Computed values

MgZnSe2 in P3m1 by MACE-MPA-0 (machine-learned potential) -> bulk modulus 50 GPa
Ru<sub>4</sub>Ir in P-3m1, trigonal by PBE -> lattice constant a 2.728 Å, lattice constant c 21.59 Å, density 14.24 g/cm³, mean distance to the nearest neighbour 2.658 Å, shortest distance from Ir to its first shell of neighbours 2.686 Å, longest distance from Ir to its first shell of neighbours 2.759 Å
MnFePt6 in P4/mmm by WC -> magnetic moment 1.09 μB/atom
rhombohedral molybdenum diboride by PET-OMat-S (machine-learned potential) -> energy relative to the P63/mmc structure -3.29 meV/atom
cuprous aluminum tetrachloride in P2/m, monoclinic, -1.2% axial strain in the [100] direction by HSE06 -> computed smallest direct gap 3.664 eV [expt.: unstrained CuAlCl4 (P-42c): optical gap = 4.3 eV (powder, diffuse reflectance edge)]
InGa2AlO6 in R3, -4.5% biaxial strain in the (0001) plane by PBEsol -> volume 9.6 Å³/atom
Mg<sub>4</sub>ZnCdO<sub>6</sub> in Pm, monoclinic, under biaxial strain of -0.5% in the (001) plane by PBEsol -> volume 10.0 Å³/atom
KLiTa<sub>2</sub>O<sub>6</sub> in R3, rhombohedral by PBEsol (remark: doubtful) -> electron effective mass 2.63 m_e
Mn<sub>2</sub>GeMoO<sub>7</sub> in Cm, monoclinic by PBEsol -> magnetic moment 0.91 μB/atom
ScB<sub>2</sub>N<sub>3</sub> in Cm, monoclinic by PBE -> lattice constant a 10.82 Å, lattice constant b 2.689 Å, lattice constant c 7.472 Å, density 3.411 g/cm³, mean distance to the nearest neighbour 1.586 Å, β of the conventional cell 103.4 °
InGaAl5As7 in Cm, -1% uniaxial strain along [010] by vdW-DF-C09 -> hole mass (harmonic mean over directions) 0.188 m_e
B2 FeCo in Pm-3m by SCAN -> magnetic moment 2.37 μB/atom [expt.: saturation moment per atom = 2.5 μB (0 K)]
GeSi<sub>3</sub> in Cm, monoclinic, -2% axial strain in the [001] direction by GFN1-xTB (tight binding) -> computed band gap 0.26 eV
RbW<sub>2</sub>O<sub>6</sub> in Fd-3m, cubic by LDA -> formation energy -2.45 eV/atom
AuSbV2O7 in C2 by PBEsol -> lattice constant a 7.351 Å, lattice constant b 8.723 Å, lattice constant c 5.204 Å, density 5.439 g/cm³, mean distance to the nearest neighbour 1.765 Å, β of the conventional cell 103.0 °
rocksalt niobium carbide in Fm-3m, cubic by PBE -> bulk modulus 303 GPa [expt.: bulk modulus = 300 GPa (ultrasonic)]
Sr2VOF6 in Cc by PBE+U -> magnetic moment 0.10 μB/atom
Pb<sub>2</sub>HfTiO<sub>6</sub> in P4mm, tetragonal by PBEsol -> formation energy -2.52 eV/atom
SnGe4STe4 in R3m, +0.75% biaxial strain in the (11-20) plane by rev-vdW-DF2 -> electron effective mass 0.28 m_e
HfZrGeSiO8 in P-1 by r2SCAN -> formation energy -2.96 eV/atom
Ga3Al2As2Sb3 in Imm2, +1.8% shear strain between [001] and [010] by PBEsol -> energy relative to the unstrained cell 1.127 meV/atom, shear stress 0.763 GPa
Na<sub>4</sub>MgTe<sub>2</sub>Cl<sub>2</sub> in I4/mmm, tetragonal, -1.5% axial strain in the [110] direction by PBE -> computed smallest direct gap 1.250 eV
CaCu2S2 in I4/mmm by PBE0 -> computed band gap 2.83 eV
Mn<sub>3</sub>Bi<sub>4</sub>O<sub>6</sub>F<sub>6</sub> in I-43m, cubic by PBE+U -> lattice constant a 8.646 Å